Calculated properties

Calculations on nickel beryllium silicide (Ni₂BeSi) (P2₁) with PBEsol yield a volume of 10.0 Å³ per atom.
With r2SCAN, we obtain for OsNbO2(PO4)2 (P-1) a volume of 12.3 Å³ per atom.
Calculations on cesium cobalt fluoride (Cs₄Co₃F₁₂) (R3̄m) with r²SCAN+U yield a volume of 18.9 Å³ per atom.
Calculations on lithium manganese chromium oxide (LiMnCrO₄) (Pmc2₁) with r²SCAN+U yield a volume of 9.4 Å³ per atom.
With r2SCAN, we obtain for silver mercury gallium fluoride (AgHg₂GaF₆) (P1̄) a volume of 14.6 Å³ per atom.
Calculations on NaYCl4 (P-1) with r²SCAN+rVV10 yield a volume of 24.4 Å³ per atom.
In the lab, NiMn2O4 (Fd-3m) shows a volume of 10.77 Å³/atom (diffraction). With PBE, we obtain for nickel manganite (NiMn₂O₄) (Imma) a volume of 10.4 Å³ per atom.
Calculations on europium titanium nitride (EuTiN₂) (Pmmn) with r2SCAN yield a volume of 13.8 Å³ per atom.